TlScSe₂O₈ (P3̄m1) was studied in r²SCAN, where its density equals 4.30 g/cm³, its energy above competing phases equals 4 meV/atom and its cohesive energy equals 4.26 eV/atom. beta-strontium carbodiimide was studied in AFQMC on cohesion (with the RPA's size correction), where its cohesive energy by AFQMC equals 5.64 eV per atom and its share of the cohesive energy that comes from correlation equals 37 %. Within GGA-PBE, AuCu (Imma) is found to have a magnetic moment of 0.00 μB per atom. CsAs3O4Cl2 (P1) was studied in r²SCANh, where its volume equals 24.5 Å³ per atom. ThGeSb (P4/nmm) was studied in r²SCAN, where its magnetic moment equals 0.00 μB per atom. Ru₃UB₂ (P6/mmm) was studied in r²SCAN, where its density equals 12.09 g/cm³, its cohesive energy equals 6.65 eV/atom and its states at Fermi level equals 0.54 per eV per atom. NaB2F7 (Pc) was studied in r²SCAN, where its shear modulus equals 5.3 GPa. Within r²SCAN, Cr₂SiB₂ (P6₃/mmc) is found to have a formation energy of -0.12 eV per atom. Within r²SCAN, LiSn2Te3 (R-3m) (no spin) is found to have a volume of 29.4 Å³ per atom. BaAlBO4 (P31c) was studied in HSE, where its computed least direct gap equals 6.18 eV. Within r²SCAN+D3, BaTeO₃ (barium tellurite) (P2₁/m) is found to have a volume of 18.4 Å³ per atom. In the lab, it shows a volume of 18.76 Å³/atom (diffraction). MoCrO₄ (Cm) was studied in r²SCAN+U, where its volume equals 10.6 Å³ per atom. TlDy₂ (P6₃/mmc) was studied in GGA-PBE, where its density equals 10.31 g/cm³, its energy above competing phases equals 19 meV/atom and its states at Fermi level equals 1.20 per eV per atom. Within derived from G0W0 with the Bethe-Salpeter equation (from r²SCAN), K2ZnS2 (Ibam) is found to have a computed mismatch between the optical gap and 3.9 eV of 0.42 eV. Within r²SCAN, ReSr₂CsO₆ (P2₁/m) is found to have a volume of 15.6 Å³ per atom. CrMnLiF₆ (P4₂nm) was studied in a study of an altermagnet's splitting in HSE06 (with r²SCAN's k-mesh correction) (remark: from a coarse k-mesh), where its mean altermagnetic splitting in HSE06 equals 0.060 eV.